Computed values

In experiments on In0.25Ga0.75N (alloy, wurtzite, P63mc), the band gap is 2.71 eV (film, spectroscopic ellipsometry). According to HSE06, Ga3InN4 (Amm2) (under biaxial strain of +2% in the (001) plane, other dimensions fixed) has a computed smallest direct gap of 1.762 eV.